Calculated properties

| Crystal | Symmetry | Case | experiment | Method | Remark | Highest phonon wavenumber at q = 0 (without LO–TO splitting) [cm⁻¹] |
|---|---|---|---|---|---|---|
| GeSi₅N₈ | Pm | ε_[010] = +1.5%, uniaxial | - | PET-MAD-S 1.6 (machine-learned potential) | without LO-TO splitting | 1027 |
| WS₂ | - | 2D slab, biaxial strain ε∥ = +2% | - | SevenNet-0+D3(BJ) (machine-learned potential) | without LO-TO splitting | 402 |
| B2 TiCu | Pm-3m | - | - | PET-OMAD-S (machine-learned potential) | without LO-TO splitting | 201 |
| hcp Rh | P6₃/mmc | at 4.5 GPa | - | PBEsol | without LO-TO splitting | 265 |
| MnAu | Pm3̄m | - | - | LDA | not the ground state; without LO-TO splitting | 189 |
| MnP-type NiSi | Pnma | -1.2% uniaxial strain along [001] | NiSi (Pnma): highest zone-centre phonon 398 cm⁻¹ (film, Raman scattering at room temperature) | r²SCAN | without LO-TO splitting | 410 |
| VOCl | Pmmn | - | - | SevenNet-0+D3(BJ) (machine-learned potential) | without LO-TO splitting | 483 |
| TaSbV₂O₁₀ | P4 | - | - | SevenNet-l3i5 (machine-learned potential) | doubtful; without LO-TO splitting | 951 |
| RuRhAgAl | F4̄3m | - | - | PBE | without LO-TO splitting | 255 |
| LiBeAs | P4/nmm | -1% uniaxial strain along [100] | - | PET-OMat-S (machine-learned potential) | without LO-TO splitting | 554 |
| HfVS₄ | Pc | - | - | MACE-MPA-0 (machine-learned potential) | without LO-TO splitting | 333 |
| ScInN₂ | Pna2₁ | - | - | PET-MAD-S 1.6+D3(BJ) (machine-learned potential) | without LO-TO splitting | 614 |
| LuScO3 | P3m1 | - | - | SevenNet-l3i5 (machine-learned potential) | without LO-TO splitting | 528 |
| ScInO₃ | R3c | under biaxial strain of +1% in the (101̄0) plane, other dimensions fixed | - | PBEsol | without LO-TO splitting | 607 |
| WMoSe₂Te₂ | P3m1 | +0.75% biaxial strain parallel to (0001) | - | rVV10 | without LO-TO splitting | 314 |
| wurtzite GaN | P63mc | +0.75% biaxial strain in the (0001) plane | unstrained GaN (P63mc): highest zone-centre phonon 692 cm⁻¹ (300 K, inelastic x-ray scattering) | vdW-DF2 | without LO-TO splitting | 609 |
| Mg₃SSe₂ | P3m1 | - | - | PBE | without LO-TO splitting | 350 |
| AgCoAl | I4mm | +4.5% biaxial strain parallel to (001) | - | PBE | without LO-TO splitting | 286 |
| delta-TiN | - | - | - | PBE | without LO-TO splitting | 502 |
| HfZrGe₂O₈ | I4̄ | - | - | MACE-MPA-0+D3(BJ) (machine-learned potential) | without LO-TO splitting | 743 |
| Ag₃Sn | I4/mmm | - | - | PBEsol | without LO-TO splitting | 150 |
| CuSe | P4₂/mmc | - | CuSe (hexagonal CuSe, P63/mmc): highest zone-centre phonon 262 cm⁻¹ (powder, micro-Raman spectroscopy) | LDA | without LO-TO splitting | 275 |
| GaNi₂Al | Fm3̄m | - | - | LDA | without LO-TO splitting | 322 |
| rhombohedral GeSe | R3m | - | GeSe (gamma, hexagonal layered, P63mc): highest zone-centre phonon 269 cm⁻¹ (Raman spectroscopy) | PET-OMat-S (machine-learned potential) | without LO-TO splitting | 168 |